formula & symmetry & case & method & result & experiment \\
\hline
CSi2 & Imma & - & PBE & electronic density of states near the Fermi level (within about 0.2 eV) 0.166 states/eV per atom & - \\
tantalum platinum telluride (TaPt₂Te₆) & C2/m, No. 12 & at 4.5 GPa & rev-vdW-DF2 & electronic density of states near the Fermi level (within about 0.2 eV) 0.503 states/eV per atom & - \\
lead titanium niobium oxide (Pb₂TiNbO₆) & P4/mmm, No. 123 & - & PBE & electronic density of states near the Fermi level (within about 0.2 eV) 0.243 states/eV per atom; highest spin moment of any atom 0.001 μB; spin polarization ratio near the Fermi energy 2.62 % & - \\
RbLaTiNbO₆ & F4̄3m, No. 216 & on the lattice of KLaTiNbO6 & r²SCAN & electronic density of states near the Fermi level (within about 0.2 eV) 0.209 states/eV per atom & - \\
CaCoNiAs2 & I-4m2 & -1% biaxial strain in the (110) plane & LDA & electronic density of states near the Fermi level (within about 0.2 eV) 0.865 states/eV per atom; spin polarization ratio near the Fermi energy -18.66 %; highest spin moment of any atom 0.328 μB & - \\
ordered W₀.₂Mo₀.₈ & I4/m, No. 87 & +1.5% biaxial strain in the (100) plane & PBE & electronic density of states near the Fermi level (within about 0.2 eV) 0.577 states/eV per atom & - \\
AuSbPI & Pmc21 & at 1 GPa & PBE+D3(BJ) & electronic density of states near the Fermi level (within about 0.2 eV) 0.492 states/eV per atom & - \\
platinum telluride (PtTe) & R3̄m, No. 166 & +1.5% biaxial strain in the (0001) plane, other dimensions held & PBE & electronic density of states near the Fermi level (within about 0.2 eV) 0.489 states/eV per atom; mean Fermi speed 7.543 10⁵ m/s & - \\
intermetallic AgCd & Pm3̄m, No. 221 & - & revPBE & electronic density of states near the Fermi level (within about 0.2 eV) 0.262 states/eV per atom; mean Fermi speed 15.41 10⁵ m/s & - \\
rock-salt ScN & Fm-3m & - & optB88-vdW & electronic density of states near the Fermi level (within about 0.2 eV) 0.019 states/eV per atom & - \\
Al & Fm3̄m, No. 225 & - & PBE & electronic density of states near the Fermi level (within about 0.2 eV) 0.384 states/eV per atom; mean Fermi speed 15.10 10⁵ m/s; VRH shear modulus G 31.07 GPa; Young's modulus (Voigt–Reuss–Hill average) 82.47 GPa; c11 114.2 GPa; c12 62.35 GPa & shear modulus = 26 GPa (typical value), Young's modulus = 70.3 GPa (99% purity), C11 = 108.2 GPa (fcc, single crystal, 298 K), C12 = 61 GPa (face-centred cubic, literature experiment) \\
Pd2Si & P-62m & -1.2% uniaxial strain along [1-100] & PBEsol & electronic density of states near the Fermi level (within about 0.2 eV) 0.207 states/eV per atom; strain energy Es 0.711 meV atom⁻¹; uniaxial stress σ (positive in tension) -1.249 GPa & - \\